formula & space group & functional & result & lab value \\
\hline
orthorhombic YCo$_3$O$_6$ & Cmcm & hybrid DFT (HSE06) & theoretical least direct gap 4.18 eV & - \\
ZrCoBi & F-43m & Boltzmann equation in r²SCAN & share of the lattice thermal conductivity that is tunnelling between modes at 300 K by the Boltzmann equation in r2SCAN 0.48 %; ratio of the best direction's lattice thermal conductivity to the worst's at 300 K by the Boltzmann equation in r2SCAN 1.00; lattice thermal conductivity in its worst direction at 300 K by the Boltzmann equation in r2SCAN 17.20 W/(m K); mean width of the phonons, as a share of their frequency, at 300 K by the Boltzmann equation in r2SCAN 0.50 %; mean lattice thermal conductivity in r2SCAN at 300 K 17.2 W/(m K) & thermal conductivity = 16.2 W/(m K) (polycrystal, 98.1% dense, 295 K, less the electrons' part, laser flash) \\
monoclinic Ag$_2$SeO$_3$ & P2$_1$/c & a fit to the RPA's screening (on r²SCAN's bands) & inverse range of the screening 1.41 Å⁻¹ & - \\
rhombohedral ordered Sn$_{0.5}$Ge$_{0.5}$Se & R3m & DFT (r2SCAN) & net magnetic moment 0.00 μB/atom & - \\